First-principles data

| formula | space group | case | measured | theory | remark | result |
|---|---|---|---|---|---|---|
| FeB-type YPt | - | - | formation enthalpy -208 kJ/mol, or -1.078 eV/atom (powder, direct synthesis calorimetry at 1473 K) | rev-vdW-DF2 | - | formation energy -1.30 eV per atom |
| gadolinium silver germanide GdAgGe | P-62m | - | - | AM05 | - | formation energy -0.69 eV per atom |
| NbSbO4 | Pna21 | - | band gap 3.1 eV (powder) | HSE06 | - | theoretical least direct gap 3.88 eV |
| Dy2S3 | Pnma | - | a = 10.609, b = 3.864, c = 10.429 Å (diffraction, on the paper's own axes) | vdW-DF-cx | - | lattice constant a 7.206 Å; lattice constant b 3.849 Å; lattice constant c 15.012 Å |
| delta′-LiAl3 | Pm-3m | - | a = 4.01 Å (δ' (L1_2), precipitate in Al-Li alloys) | HSE06 | - | lattice constant a 4.016 Å |
| ZrSeS | P3m1 | - | - | revPBE+D3 | - | formation energy -1.48 eV per atom |
| Al2W3O12 | Pbcn | - | - | revPBE | - | elastic constant C33 136 GPa; elastic constant C44 47.2 GPa; elastic constant C66 36.8 GPa |
| Cr | Im-3m | - | a = 2.88 Å (bulk) | r²SCANh | - | lattice constant a 3.023 Å |
| Pb4(BO3)2(SO4) | P21/c | on the r2SCAN structure | band gap 4.03 eV (monoclinic) | an optimally tuned hybrid with spin-orbit coupling | - | theoretical band gap 4.72 eV |
| o-LuFeO3 | - | - | LuFeO3 (P63cm): ordered moment 2.84 μB (for Fe, 6 K, neutron diffraction) | BEEF-vdW | - | spin moment of Fe 3.63 μB |
| cubic perovskite KMgF3 | - | - | - | B3LYP | - | highest phonon at Γ with LO-TO splitting 535 cm⁻¹ |
| CaGeO3 perovskite | Pnma | - | shear modulus 109 GPa (perovskite, isotropic aggregate value) | vdW-DF3-opt2 | - | isotropic shear modulus 105 GPa; isotropic Young's modulus 263 GPa; isotropic Poisson's ratio 0.253; elastic constant C11 299 GPa; elastic constant C12 111 GPa; elastic constant C13 106 GPa |
| triclinic CuWO4 | - | - | a = 4.709, b = 5.845, c = 4.884 Å (triclinic cuproscheelite, powder x-ray diffraction, on the paper's own axes) | LAK | - | lattice constant a 4.777 Å; lattice constant b 4.915 Å; lattice constant c 5.957 Å; cell angle α 88.06 degrees; cell angle β 81.23 degrees; cell angle γ 86.85 degrees |
| calcium aluminum oxide Ca12Al14O33 | I-4 | - | - | RPBE | without LO-TO splitting | highest zone-center phonon frequency 870 cm⁻¹ |
| Pd2Ga | Pnma | - | formation enthalpy -193 kJ/mol (give or take 0.021, by high-temperature direct synthesis calorimetry) | HSEsol | - | formation energy -0.81 eV per atom |
| C15 HfCo2 | Fd-3m | - | formation enthalpy -118 kJ/mol (by direct synthesis calorimetry) | BEEF-vdW, with its ensemble's spread | - | formation energy -0.33 eV per atom |
| cubic BaSnO3 | - | - | volume 13.87 Å³/atom (diffraction) | rev-vdW-DF2 | - | volume 14.3 Å³ per atom |
| KAg2SbS3 | P-1 | - | - | HSE06 | - | theoretical least direct gap 2.73 eV |
| thallium mercury sulfide Tl2Hg3S4 | C2/c | - | - | HSEsol | - | theoretical least direct gap 2.40 eV |
| fluorite-type SrCl2 | Fm-3m | - | bulk modulus 36.81 GPa (fluorite, single crystal, 298 K, adiabatic, Hill average from single-crystal elastic constants, Brillouin scattering) | r²SCAN+D3 | - | bulk modulus 39 GPa |
| bcc Li | - | - | a = 3.5 Å (bcc, 298 K) | revPBE | - | lattice constant a 3.484 Å |
| joegoldsteinite (MnCr2S4) | - | - | a = 10.116 Å (X-ray diffraction of powdered crystals) | PBEsol | - | lattice constant a 9.859 Å |
| TlAsSe2 | P21/c | on the r2SCAN+rVV10 structure | - | CAM-B3LYP | - | theoretical band gap 3.88 eV |
| LiZnPO4 | Cc | - | - | LDA | - | electronic permittivity 2.74 |